Calculated properties

Q: What does DFT-PBE give for Li3CoAl9Si5 in P-62m?
A: The net magnetic moment is 0.00 μB per atom.

Task: estimate the SevenNet-l3i5 (machine-learned potential) result for PbCd4Se5 in C2/m, No. 12.
Answer: formation energy -0.50 eV per atom

Task: estimate the HSE06@PBE result for hexagonal WO3 in P6/mmm.
Answer: computed band gap 2.23 eV
When WO3 (hexagonal, P6/mmm) is measured, the optical gap is 3.17 eV (nanostructure, hydrothermal nanosheet film grown with 20% ethanol, UV-Vis Tauc plot).

Q: What does DFT-r2SCAN give for Ni4Mg3Si3 in Pm, No. 6?
A: The computed band gap is 0.00 eV.

Q: What does LAK give for Cr3MnSi4 in R3, No. 146 (+1.6% biaxial strain in the (0001) plane, other dimensions held) (remark: doubtful)?
A: The net magnetic moment is 0.78 μB per atom.

Task: estimate the r2SCAN+D3(BJ) result for VOCl in Pmmn (-0.8% biaxial strain in the (001) plane).
Answer: volume 16.2 Å³ per atom
As measured, unstrained VOCl (Pmmn) has a volume of 16.44 Å³/atom (diffraction).

Task: estimate the HSE06@PBE result for NaSrP in P-62m, No. 189 (-1% biaxial strain in the (0001) plane).
Answer: computed band gap 2.09 eV

Q: What does DFT-r2SCAN give for CdSiN2 in P-6m2?
A: The density of states within about 0.2 eV of the Fermi level is 0.411 states/eV per atom and the mean Fermi velocity is 3.971 10⁵ m/s.

Q: What does DFT-PBEsol give for SiGe2C in P-4m2 (+1% uniaxial strain along [100]) (remark: without LO-TO splitting)?
A: The highest zone-center phonon frequency is 572 cm⁻¹.

Q: What does DFT-PBEsol give for NbRu in R-3m, No. 166?
A: The density of states within about 0.2 eV of the Fermi level is 1.240 states/eV per atom, the mean Fermi velocity is 4.332 10⁵ m/s and the energy relative to the CsCl type structure is 224.5 meV/atom.

Q: What does DFT-PBE give for MgTiO3 in I4/mcm, No. 140 (at 4 GPa)?
A: The lattice constant a is 5.267 Å, the lattice constant c is 7.509 Å, the density is 3.831 g/cm³, the mean distance to the nearest neighbour is 1.986 Å, the shortest distance from O to its first shell of neighbours is 1.877 Å and the longest distance from O to its first shell of neighbours is 1.963 Å.
When MgTiO3 (rhombohedral, R-3) at ambient pressure is measured, the density is 3.84 g/cm³.

Task: estimate the DFT-PBE result for HfSi6C7 in R3m, No. 160.
Answer: hole mass (harmonic mean over directions) 0.801 m_e

Q: What does optB88-vdW give for Mo4S5Se3 in P3m1?
A: The computed band gap is 0.28 eV.

Q: What does GFN1-xTB (tight binding) give for Ge7Si in Pmm2 (-3% biaxial strain in the (100) plane)?
A: The energy relative to the unstrained cell is 16.73 meV/atom and the mean in-plane stress, positive in tension is -3.636 GPa.

Q: What does DFT-PBEsol give for K2MnS2 in Ibam (-1.6% uniaxial strain along [100])?
A: The lattice constant a is 6.678 Å, the lattice constant b is 12.60 Å, the lattice constant c is 6.200 Å, the density is 2.511 g/cm³, the mean distance to the nearest neighbour is 2.699 Å and the shortest distance from S to its first shell of neighbours is 2.403 Å.
In the lab, K2MnS2 (Ibam) shows a = 6.932, b = 12.636, c = 6.179 Å (diffraction, on the paper's own axes).

Q: What does DFT (LDA) give for Zr2CB in P4/mmm, No. 123 (remark: doubtful: it includes the strain energy of another functional's geometry)?
A: The formation energy is -0.64 eV per atom.

Q: What does DFT (LDA) give for AgO in P42/mmc, No. 131 (remark: without LO-TO splitting)?
A: The highest zone-center phonon frequency is 507 cm⁻¹.

Task: estimate the revPBE result for InAl2N3 in Cc, No. 9.
Answer: hole mass (harmonic mean over directions) 0.728 m_e

Task: estimate the DFT (LDA) result for B5P3As2 in R3m, No. 160 (remark: doubtful: it includes the strain energy of another functional's geometry).
Answer: formation energy -0.26 eV per atom

Task: estimate the DFT-r2SCAN result for tetragonal Mn2Sb in P4/nmm (+1.5% uniaxial strain along [001]).
Answer: net magnetic moment 0.00 μB per atom
When unstrained Mn2Sb (Cu2Sb (C38) type, P4/nmm) is measured, the saturation moment per atom is 0.624 μB (extrapolated to 0 K, magnetization).

Task: estimate the DFT-PBEsol result for InAl2Bi3 in P3m1, No. 156 (on the lattice of InAl2Sb3) (remark: doubtful: the k-mesh, or the interpolation on it, may be too coarse).
Answer: shear modulus (Hill average) 6.61 GPa, Young's modulus (Hill average) 19.13 GPa, elastic constant C11 69.48 GPa, elastic constant C12 67.33 GPa and Poisson's ratio (Hill average) 0.447

Q: What does rev-vdW-DF2 give for WZrS2Se2 in P3m1, No. 156?
A: The density of states within about 0.2 eV of the Fermi level is 0.329 states/eV per atom.

Task: estimate the PET-OMat-S (machine-learned potential) result for In4P2AsSb in R3m.
Answer: bulk modulus 47 GPa

Task: estimate the DFT-PBE result for CoPt3GeSi3 in Pm (+1% biaxial strain in the (010) plane).
Answer: density of states within about 0.2 eV of the Fermi level 0.301 states/eV per atom, energy relative to the unstrained cell 1.983 meV/atom and mean in-plane stress, positive in tension 2.209 GPa